| crystal | symmetry | case | functional | remark | result | observed |
|---|---|---|---|---|---|---|
| CsMgI3 | P63/mmc | - | r²SCAN+U | - | net magnetization 0.00 μ_B/atom | - |
| Sc7Ni2Te2 | Imm2 | - | r2SCAN meta-GGA | - | mean atomic volume 21.5 Å³/atom | - |
| CsCrF<sub>4</sub> | No. 189 | - | PBEsol+DMFT at 600 K, paramagnetic | - | largest equal-time local moment along one axis in DMFT 3.01 μ_B; largest dynamically screened local magnetic moment along a single axis in the paramagnetic phase (DMFT) 2.93 μ_B; PM-phase electronic gap within DMFT 2.8 eV | - |
| MnGa<sub>2</sub> | No. 123 | - | r2SCAN meta-GGA | - | bulk modulus B 84 GPa | - |
| (100)-oriented ReCo<sub>2</sub> surface | No. 227 | - | r2SCAN meta-GGA | - | surface energy γ 3.05 J/m² | - |
| AgInI4 | P2/c | (010) surface | r²SCAN+rVV10 | - | surface energy γ 0.20 J/m² | - |
| Sc<sub>3</sub>Fe<sub>7</sub>B<sub>2</sub> | No. 194 | - | r2SCAN meta-GGA | - | maximum local magnetic moment 2.64 μ_B; saturation magnetic polarisation J<sub>s</sub> 0.97 T; modulus of the electron spin polarization P(E<sub>F</sub>) 5.3 %; E(lowest non-FM order) − E(FM) 19 meV per magnetic atom | - |
| YCoGa | No. 62 | spin polarisation off | r2SCAN meta-GGA | - | ρ 6.89 g/cc; cohesive energy E<sub>c</sub> 4.31 eV atom⁻¹; total DOS at the Fermi energy 0.67 per eV per atom | - |
| Ni2PdP | I-4 | - | r2SCAN meta-GGA | - | enthalpy of formation -0.44 eV atom⁻¹ | - |
| Na<sub>2</sub>BeB<sub>2</sub>O<sub>5</sub> | No. 15 | - | r2SCAN meta-GGA | - | net magnetization 0.00 μ_B/atom | - |
| La<sub>3</sub>Ge | No. 86 | - | DFT (PBEsol) | - | shear modulus G 18 GPa; E-modulus 48 GPa | - |
| Th2OsSn | Fm-3m | (110) surface | r²SCAN+rVV10 | - | surface energy γ 0.40 J/m² | - |
| CrVO<sub>3</sub> | No. 148 | - | r²SCAN+U | - | ρ 5.05 g/cc; decomposition energy ΔE<sub>d</sub> (compound minus competing phases) 1 meV/atom | - |
| ThIr<sub>3</sub>Ga<sub>2</sub> | No. 191 | - | r2SCAN meta-GGA | - | shear modulus G 105 GPa; E-modulus 270 GPa | - |
| Nb<sub>2</sub>C | No. 60 | - | r2SCAN meta-GGA | - | ρ 7.80 g/cc; decomposition energy ΔE<sub>d</sub> (compound minus competing phases) 17 meV/atom; cohesive energy E<sub>c</sub> 7.40 eV atom⁻¹; total DOS at the Fermi energy 0.38 per eV per atom | Nb2C (hexagonal, P63/mmc): cohesive energy = 8.1 eV per atom (atomization energy from thermochemical data at 298 K); Nb2C (β, hexagonal): density = 7.85 g/cm³ (X-ray density) |
| Sr<sub>2</sub>CrSbO<sub>6</sub> | No. 12 | - | r²SCAN+U | - | shear modulus G 70 GPa; E-modulus 185 GPa | - |
| Mg<sub>3</sub>FeO<sub>4</sub> | No. 221 | - | r²SCAN+U | the magnetic order is undecided | net magnetization 0.00 μ_B/atom | - |
| YAu | No. 63 | - | r2SCAN meta-GGA | - | shear modulus G 17.7 GPa; E-modulus 49.9 GPa | - |
| Hf<sub>2</sub>Ta<sub>2</sub>C<sub>3</sub> | No. 166 | - | DFT (PBEsol) | - | enthalpy of formation -0.85 eV atom⁻¹ | - |
| K<sub>2</sub>MnGe<sub>3</sub>O<sub>8</sub> | No. 160 | - | HSE06 hybrid DFT | - | theoretical energy gap 1.86 eV | - |
| Ca5Si3F | I4/mcm | - | HSE06 hybrid DFT | - | theoretical energy gap 0.00 eV | - |
| In2AlN3 | P63mc | no spin | r2SCAN meta-GGA | - | bulk modulus B 158 GPa | - |
| Mg6TiO8 | Fm-3m | - | r²SCAN+rVV10 | - | bulk modulus B 151 GPa | - |
| double perovskite barium manganese tungstate | - | - | HSE06 hybrid DFT | - | maximum local magnetic moment 4.25 μ_B; saturation magnetic polarisation J<sub>s</sub> 0.00 T; E(lowest non-FM order) − E(FM) -8 meV per magnetic atom | ordered moment = 4.5 μB (for Mn, give or take 0.1, at 2 K, by neutron diffraction, on a powder) |